PBE+U run on Cs2Co2O3 in Pnma finished: magnetic moment per atom = 0.0 μ_B/atom
rSCAN run on CdO6Pt3 in No. 65 finished: calculated smallest direct gap = 0.380 eV
r2SCAN run on 2H-WSe2 in P63/mmc, +1.5% shear strain between [1-100] and [0001] finished: orientationally averaged effective hole mass (harmonic average) = 0.774 m_e [experimental value: WSe2 (monolayer, P63/mmc): hole mass = 0.45 m_e (monolayer, temperature dependence of Shubnikov-de Haas oscillation amplitude)]
rev-vdW-DF2 run on BN2Sb in No. 51, on the lattice of AlBN2 finished: calculated band-gap energy = 0.0 eV
PW91 run on Au4GaLa2Sb in No. 166, +2.4% biaxial strain in the (10-10) plane, other dimensions held (remark: doubtful) finished: average DOS within approximately ±0.2 eV of the Fermi level = 0.408 states/eV per atom
RPBE run on C2SiTi in No. 156, -2.4% biaxial strain in the (0001) plane finished: atomic volume = 12 Å³ per atom
PET-MAD-S 1.6 (machine-learned potential) run on ordered MgSe0.75Te0.25 in No. 8, +3% biaxial strain in the (001) plane finished: atomic volume = 29 Å³ per atom
PBEsol run on Pb3Si5 in No. 156 finished: average DOS within approximately ±0.2 eV of the Fermi level = 0.268 states/eV per atom
LDA run on ordered Ge0.4Si0.6 in No. 166, +4.5% biaxial strain in the (11-20) plane, other dimensions held finished: energy relative to the unstrained structure = 51.29 meV per atom, average in-plane normal stress (+ tensile, − compressive) = 8.102 GPa
r2SCAN run on AgMg in No. 63 finished: atomic volume = 19 Å³ per atom [experimental value: AgMg (Pm-3m): volume = 18.00 Å³/atom (diffraction)]
LDA run on H3ISr2 in No. 164 finished: calculated smallest direct gap = 2.403 eV
PBEsol run on AlCuNi in No. 107, +2% biaxial strain in the (100) plane, other dimensions held finished: average DOS within approximately ±0.2 eV of the Fermi level = 0.463 states/eV per atom, Fermi-surface average of vF = 6.332 10⁵ m/s, energy relative to the unstrained structure = 7.645 meV per atom
PBEsol run on Fe3Mn2 in No. 69, -2.4% biaxial strain in the (001) plane finished: magnetic moment per atom = 1.5 μ_B/atom
revPBE run on AlGaO3 in No. 155 finished: calculated band-gap energy = 4.5 eV [experimental value: AlGaO3 (alloy, R-3c): band gap = 6.45 eV (film, XPS energy-loss onset)]
PET-MAD-S 1.6 (machine-learned potential) run on ordered PbCl0.4Br1.6 in No. 85 (remark: without LO-TO splitting) finished: highest-frequency Γ mode without LO–TO splitting = 191 cm⁻¹
PBE+D3(BJ) run on BiSbTe3 in P21/m, -0.5% biaxial strain in the (001) plane finished: calculated band-gap energy = 0.2 eV
PBE run on CuNi in No. 187, at 5 GPa finished: cell length a = 2.488 Å, unit cell dimension c = 4.133 Å, density ρ = 9.158 g/cm3, avg. NN distance rNN = 2.488 Å, d_min(Ni–first shell) = 2.488 Å, d_max from Ni to its first coordination shell = 2.517 Å
PET-OMat-S (machine-learned potential) run on C2MoSi in No. 156 finished: formation enthalpy = 0.2 eV atom⁻¹
SevenNet-l3i5 (machine-learned potential) run on Ge7Sn3 in Imm2 finished: ΘD (elastic) = 206.2 K
PBEsol run on Mg3S4Se4Zn5 in No. 6, +1.5% uniaxial strain along [010] finished: calculated smallest direct gap = 1.826 eV
PBEsol run on FeMnNi6 in No. 123, at 5 GPa finished: calculated band-gap energy = 0.0 eV
PBEsol run on B1 ClNa finished: ε(0) = 6 [experimental value: static permittivity = 6.12 (293 K)]
PBE run on ordered TiSi0.5Ge0.5 in No. 47 finished: cell length a = 3.666 Å, lattice parameter b = 3.792 Å, unit cell dimension c = 4.443 Å, density ρ = 5.281 g/cm3, avg. NN distance rNN = 2.637 Å
PBE run on IMg2P in No. 156 finished: lowest Γ-point phonon frequency excluding acoustic modes (imaginary reported as negative) = 63.31 cm⁻¹, mean high-frequency relative permittivity = 6.517, long-wavelength refractive index n∞ averaged over polarisation directions = 2.553, optical anisotropy Δn (ne − no) = -0.055
PBEsol run on TaWCo6 in P-6m2 finished: atomic volume = 11 Å³ per atom
PBEsol run on cubic Laves phase Au2Na, -1.5% biaxial strain in the (001) plane, other dimensions held finished: lowest Γ-point phonon frequency excluding acoustic modes (imaginary reported as negative) = 51.80 cm⁻¹
revPBE run on monoclinic NiO4W finished: atomic volume = 11 Å³ per atom [experimental value: volume = 10.65 Å³/atom (diffraction)]
PBEsol run on KI in Fm-3m finished: ε(0) = 5 [experimental value: static permittivity = 4.94 (NaCl structure)]
vdW-DF-cx run on ClCsFRb in No. 99, +1% uniaxial strain along [110] finished: energy relative to the unstrained structure = 0.406 meV per atom, tension-positive uniaxial stress = 0.378 GPa
PBE run on Hf3ZrO8 in Pmm2, -0.8% biaxial strain in the (001) plane finished: d_max from Zr to its first coordination shell = 2.069 Å, εzz (z normal to the (001) plane) = 0.351 %
SevenNet-l3i5 (machine-learned potential) run on Hf2O6Ti in No. 164 finished: formation enthalpy = -3.2 eV atom⁻¹
PBE run on AlGaIn2O6 in No. 146 (remark: without LO-TO splitting) finished: highest-frequency Γ mode without LO–TO splitting = 627 cm⁻¹